Calculated properties

## SrPtH2 in R-3m
DFT-r2SCAN results
mean atomic volume: 16.8 Å³/atom

## Cd2Al2S2Se3 in P-3m1
PET-MAD-S 1.6+D3(BJ) (machine-learned potential) results
mean atomic volume: 23.0 Å³/atom

## Lu2ZrN2 in R-3m
rVV10 results
mean atomic volume: 16.1 Å³/atom

## Nb2ZnGa5 in Cmmm
DFT-HSE06 results
mean atomic volume: 15.6 Å³/atom

## RbBaSbCl6 in P312
PET-OMAD-S+D3(BJ) (machine-learned potential) results
remark: doubtful: it relaxed to a cell whose proportions differ from the given one's by over 8%
mean atomic volume: 33.7 Å³/atom

## ScTa5 in P-62m
DFT-PBEsol results
mean atomic volume: 18.6 Å³/atom

## CdAlSbSe in R3m, biaxial ε∥ = -1.2%, (0001) plane
DFT-PBEsol results
mean atomic volume: 28.1 Å³/atom

## In2AlNP2 in I-4m2
DFT-r2SCAN results
mean atomic volume: 20.3 Å³/atom

## AgMg2AlTe4 in I-42m, at 1.5 GPa
r2SCAN+rVV10 results
mean atomic volume: 30.8 Å³/atom

## Ag4AuSn in C2
BEEF-vdW results
mean atomic volume: 19.5 Å³/atom

## trigonal lithium hexafluorozirconate
DFT-HSE06 results
mean atomic volume: 11.2 Å³/atom
experiment: volume = 11.09 Å³/atom (diffraction)

## Mg7S2Se2Te3 in C2/m
MACE-MPA-0 (machine-learned potential) results
mean atomic volume: 22.5 Å³/atom

## TaVMoRu in P4mm, biaxial ε∥ = +1%, (100) plane
DFT-PBEsol results
mean atomic volume: 15.0 Å³/atom

## HfPdIn2 in P4/mmm
DFT-PBEsol results
mean atomic volume: 19.0 Å³/atom

## Ba2NiSi3 in Pmm2
SevenNet-l3i5 (machine-learned potential) results
mean atomic volume: 24.9 Å³/atom

## nitrogen (N) in P6_3/mmc, P = 1 GPa
PBEsol+D3(BJ) results
mean atomic volume: 17.4 Å³/atom